Formula  Symmetry  Case  Method  Result  observed
La2Au4GaGe3  C222  -  DFT-PBEsol  density of states within about 0.4 eV of the Fermi level 0.359 states/eV per atom  -
LiSr2Fe2N3  #15  neutral nitrogen monovacancy (3-fold site), cell size N_atoms = 32  DFT-HSE06  density of states within about 0.4 eV of the Fermi level 0.039 states/eV per atom; spin polarisation near the Fermi level 36.32 %; net spin moment of the cell 1 μB; largest spin moment on one atom 2.753 μB  -
Sc2HfIr2  #164  neutral boron interstitial, cell size N_atoms = 45  TPSS  density of states within about 0.4 eV of the Fermi level 0.594 states/eV per atom  -
MgAu5Ag2  C2/m  Cd substituting for Mg, 1 in 4  HSEsol  density of states within about 0.4 eV of the Fermi level 0.232 states/eV per atom  -
A15 V3Au  -  bismuth-on-vanadium substitution, sublattice concentration 1/24  DFT-HSE06  density of states within about 0.4 eV of the Fermi level 0.764 states/eV per atom  -
Y2NiZn  #225  copper-on-nickel substitution, 12.5% Cu-doped  HSEsol  density of states within about 0.4 eV of the Fermi level 0.526 states/eV per atom  -
L10 FePt  P4/mmm  -  PBEsol+SOC  density of states within about 0.4 eV of the Fermi level 0.809 states/eV per atom; largest spin moment on one atom 2.811 μB; largest orbital moment on one atom, in size 0.063 μB  ordered moment = 2.8 μB (for Fe, by neutron diffraction, on a bulk sample)
ScPdAg  Cmcm  neutral Ag vacancy, 36-atom cell  optB88-vdW  density of states within about 0.4 eV of the Fermi level 0.510 states/eV per atom  -